According to r²SCAN, Bi$_2$Ni$_3$Sn$_2$ (space group C2/m, no. 12) has an average volume per atom of 19.3 A^3/atom.
At the GGA-PBEsol level, ordered SnCd$_{0.5}$Zn$_{0.5}$O$_2$ (space group P4/mmm, no. 123) (remark: without LO-TO splitting) shows a maximum zone-center phonon frequency (no LO-TO splitting) of 274 cm⁻¹.
According to GGA-PBEsol, ordered Ga$_{0.5}$Al$_{0.5}$P (space group P3m1, no. 156) (uniaxial strain ε = -2% along [11$\bar{2}$0]) (remark: without LO-TO splitting) has a maximum zone-center phonon frequency (no LO-TO splitting) of 442 cm⁻¹.
Measurements on unstrained Cs2SiF6 (Fm-3m) find a highest zone-centre phonon of 723 cm⁻¹ (powder, infrared absorption in Nujol mull). At the GGA-PBEsol level, Cs$_2$SiF$_6$ (cesium fluorosilicate) (space group Fm$\bar{3}$m, no. 225) (in the Cs$_2$GeF$_6$ lattice) (remark: without LO-TO splitting) shows a maximum zone-center phonon frequency (no LO-TO splitting) of 706 cm⁻¹.